At the HISS level, Zr4B2SbS (space group P-6m2) shows a D(E) averaged from about 0.2 eV below to about 0.2 eV above E_F of 0.350 states/eV per atom.
According to optB88-vdW, SrVF6 (space group R-3m) (antiferromagnetic order between adjacent (10-11) planes) (remark: doubtful: it includes the strain energy of another functional's geometry) has an energy relative to the ferromagnetically initialized configuration of -2.92 meV per V atom.
At the HSE06 level, silver thioarsenate (Ag3AsS4) (space group Pmn2_1) (0.5 GPa) shows a cell volume per atom of 22.8 A^3/atom. When Ag3AsS4 (Pmn21) at ambient pressure is measured, the volume is 22.33 Å³/atom (diffraction).
At the LDA level, Mo2ReSnS8 (space group Pm) shows a D(E) averaged from about 0.4 eV below to about 0.4 eV above E_F of 0.313 states/eV per atom.
At the PET-MAD-S 1.6 (machine-learned potential) level, ScAg5 (space group C2/m) ((010) biaxial strain, ε = -1%) shows a strain-induced change in total energy of 0.737 meV per atom and a mean in-plane normal stress in the tension-positive convention of -0.728 GPa.
According to PBEsol, MgCdZnSe3 (space group Imm2) has an E_form of -0.80 eV atom⁻¹.
At the PET-OMat-S (machine-learned potential) level, ZrCr6Ge6 (space group P6/mmm) shows a B_0 of 159 GPa.
According to r²SCAN, MgZnMo2O8 (space group P2) (sheared by +2.25% between the [010] and [001] axes) (remark: doubtful) has a harmonic mean of the directional hole effective masses of 2.396 m_e.
At the PBEsol level, TiAg2Pt (space group P4/mmm) shows a net magnetic moment μ of 0.27 Bohr magnetons per atom.
At the LDA level, NbMo (space group Cmmm) shows a D(E) averaged from about 0.2 eV below to about 0.2 eV above E_F of 0.587 states/eV per atom, a mean Fermi speed of 8.072 10⁵ m/s and a total energy with respect to the Imm2 structure of 15.23 meV per atom.
According to BEEF-vdW, rock-salt zirconium nitride (space group Fm-3m) has a D(E) averaged from about 0.4 eV below to about 0.4 eV above E_F of 0.336 states/eV per atom, a Voigt–Reuss–Hill shear modulus of 147.9 GPa, an E_Hill of 369.1 GPa, a C11 of 438.2 GPa, a C12 of 196.0 GPa and a C13 of 100.2 GPa. Measurements on ZrN (Fm-3m) find a shear modulus of 157 GPa (cubic rocksalt), a Young's modulus of 340 GPa (sound velocity), a C11 of 471 GPa (295 K, neutron scattering) and a C12 of 88 GPa (rock salt).
According to r²SCAN, PbVO3 (space group Pnma) (lattice parameters set to CaVO3 values) has a Voigt–Reuss–Hill shear modulus of 131.4 GPa, an E_Hill of 343.5 GPa, a Poisson's ratio (Voigt–Reuss–Hill average) of 0.307, a speed of sound (longitudinal, polycrystalline) of 7.004 km/s, a shear sound speed (polycrystalline) of 3.695 km/s and a θ_D from the mean sound velocity of 560.5 K.
According to rev-vdW-DF2, FeTe3 (space group P2_1/m) has a cell volume per atom of 24.7 A^3/atom.
At the DD-RSH-CAM level, Sn2O3H2 (space group R-3) shows an optical absorption threshold at 10 per micron of 6.423 eV, a spectral reflectance at 589 nm of 7.807 %, a refractive index n (λ = 589 nm) of 1.776, an optical constant k at λ = 589 nm of 0.000, a refractive index n (λ = 193 nm) of 2.154 and an optical constant k at λ = 193 nm of 0.151.
At the vdW-DF level, TiNb2Mn3 (space group P4/mmm) (uniaxial [001] strain of +3.6%) (remark: doubtful: the average over energy may be far from the value at the Fermi level itself, and can even change the other way) shows a D(E) averaged from about 0.2 eV below to about 0.2 eV above E_F of 0.722 states/eV per atom.
According to PBEsol, Nb2WMoO8 (space group Cmmm) (remark: doubtful) has a cell volume per atom of 11.3 A^3/atom.